Computed values

Experiment gives InS (orthorhombic, Pnnm) a band gap of 1.9 eV. According to PBE+D3(BJ), InS (R3m) has a computed band gap of 0.72 eV.
According to PBEsol, a free-standing 2D crystal of MoWTe4 (uniaxial strain εxx = -2%, x ∥ shortest lattice vector) has a density of states at the Fermi level of 0.248 states/eV per atom, an energy relative to the unstrained cell of 2.621 meV/atom and a uniaxial stress, positive in tension of -1.064 N/m.
According to PET-MAD-S 1.6 (machine-learned potential), WMoSi4 (C2/m) has a volume of 13.3 Å³ per atom.
In experiments on GeO2 (P42/mnm), the volume is 9.21 Å³/atom (diffraction). According to PBE+D3(BJ), monoclinic GeO2 (No. 15) has a volume of 13.3 Å³ per atom.
According to AM05, trigonal Hg4SSe3 (No. 156) (ε_biax = +2.4% in the (0001) plane) has an energy relative to the unstrained cell of 10.62 meV/atom and a mean in-plane stress, positive in tension of 2.453 GPa.
As measured, Pb3Eu (Pm-3m) has a volume of 29.74 Å³/atom (diffraction). At the r2SCAN level, tetragonal Pb3Eu (No. 123) shows a volume of 29.9 Å³ per atom.
At the PBE level, rhombohedral Hf5C2N3 (No. 166) (ε_biax = -1.5% in the (0001) plane) shows a strain normal to the (0001) plane of 0.939 %.
Experiment gives ZrN (Fm-3m) a C44 of 138 GPa (rock salt), a Poisson's ratio of 0.26 and a Debye temperature of 515 K (calorimetric). According to PBE, rock-salt ZrN (Fm-3m) has an elastic constant C44 of 119.0 GPa, a Poisson's ratio (Hill average) of 0.249, a longitudinal speed of sound in a polycrystal of 7.921 km/s, a transverse speed of sound in a polycrystal of 4.580 km/s and an elastic Debye temperature of 657.9 K.
According to PET-MAD-S 1.6 (machine-learned potential), hexagonal CaBPF10 (No. 189) has a volume of 11.9 Å³ per atom.
According to PBEsol, tetragonal TiCdCu2Te4 (No. 121) (+1% strain applied along the [110] axis) (remark: doubtful: the gap is so narrow that the bands may be inverted) has a hole mass (harmonic mean over directions) of 0.381 m_e.
In the lab, Si0.5Ge0.5 (diamond-type random alloy, Fd-3m) shows a highest zone-centre phonon of 490 cm⁻¹ (film, 300 K, Raman scattering). According to CHGNet 0.3.0+D3(BJ) (machine-learned potential), zinc-blende SiGe (F-43m) (at 6 GPa) (remark: without LO-TO splitting) has a top optical phonon of 376 cm⁻¹.
At the r2SCAN level, SnSi11 (C2) shows a mean distance from the Sn site to its 4 nearest neighbours of 2.550 Å.